HSE06 run on tetragonal ordered KLiSe0.5Te0.5 (P4mm), neutral Se-site vacancy, 48-atom host supercell finished: calculated largest energy gap near the Fermi level = 2.123 eV
r2SCAN run on trigonal K2 Na1 O9 Ta3 (P-3m1), neutral Ta-site vacancy (site 1 of 2), 45-atom host supercell finished: calculated largest energy gap near the Fermi level = 1.452 eV, calculated electronic gap between occupied and empty levels = 0.000 eV
HSE06 run on trigonal ordered Ga0.625Al0.375P0.375As0.625 (P3m1), substitutional In impurity at the Ga site (site 1 of 5), 1 of 15 replaced finished: calculated largest energy gap near the Fermi level = 1.758 eV, calculated electronic gap between occupied and empty levels = 1.758 eV
LDA run on α-AgAlO2, substitutional Nb impurity at the Al site, 1 of 13 replaced finished: calculated largest energy gap near the Fermi level = 1.081 eV, calculated electronic gap between occupied and empty levels = 0.051 eV [expt.: undoped AgAlO2 (3-layer polytype, R-3m): band gap = 3.2 eV (powder, diffuse reflectance)]
r2SCAN+D4 run on GaAl3P2As2 (P3m1) finished: calculated largest energy gap near the Fermi level = 1.744 eV, calculated electronic gap between occupied and empty levels = 1.744 eV
r2SCAN+D3(BJ) run on triclinic Cs2 Ge1 Se4 (P-1) finished: calculated largest energy gap near the Fermi level = 2.089 eV, calculated electronic gap between occupied and empty levels = 2.089 eV
DD-RSH-CAM run on monoclinic Ge2 Si9 Sn1 (Cm) finished: calculated largest energy gap near the Fermi level = 0.734 eV, calculated electronic gap between occupied and empty levels = 0.734 eV
PBEsol run on rhombohedral ordered Cd0.75Zn0.25Se0.5Te0.5 (R3m), substitutional P impurity at the Se site (site 1 of 2), 1 of 8 replaced finished: calculated largest energy gap near the Fermi level = 0.432 eV, calculated electronic gap between occupied and empty levels = 0.000 eV
HSE06+D3(BJ) run on In3GaTeSe3 (Cm) finished: calculated largest energy gap near the Fermi level = 0.793 eV, calculated electronic gap between occupied and empty levels = 0.793 eV
HSE06 run on PbSnSSe (Pm), neutral Pb-on-Sn antisite (next to 3 Se), 32-atom cell finished: calculated largest energy gap near the Fermi level = 1.091 eV, calculated electronic gap between occupied and empty levels = 1.091 eV
HSE06 run on monoclinic Ba2BiSbO6 finished: calculated largest energy gap near the Fermi level = 2.856 eV, calculated electronic gap between occupied and empty levels = 2.856 eV
r2SCAN run on Zn2PN3 (Cmc21), Sb substituting for P, 12.5% Sb (remark: doubtful: the cell isn't fully relaxed) finished: calculated largest energy gap near the Fermi level = 2.551 eV, calculated electronic gap between occupied and empty levels = 2.551 eV [expt.: Zn2PN3 (Cmc21): optical gap = 3.7 eV (at an unstated temperature, by diffuse reflectance spectroscopy, on a powder)]
revM06 run on Bi2Sb4STe8 (P1), In substituting for Bi (next to 2 S and 4 Te), 1 in 4 finished: calculated largest energy gap near the Fermi level = 1.958 eV, calculated electronic gap between occupied and empty levels = 1.958 eV
HSEsol run on rhombohedral C1 Mg1 N2 (R-3m), substitutional Er impurity at the Mg site, 1 of 16 replaced (remark: doubtful) finished: calculated largest energy gap near the Fermi level = 1.231 eV
LDA run on zinc blende LiBr finished: calculated largest energy gap near the Fermi level = 4.621 eV, calculated electronic gap between occupied and empty levels = 4.621 eV [expt.: LiBr (Fm-3m): band gap = 7.6 eV]
DSH run on Cs3KAg2Sb2 (Pm), neutral Sb vacancy (9-fold site), 32-atom cell finished: calculated largest energy gap near the Fermi level = 0.768 eV, total spin magnetic moment of the cell = 1 Bohr magnetons, maximum atom-resolved spin moment = 0.044 Bohr magnetons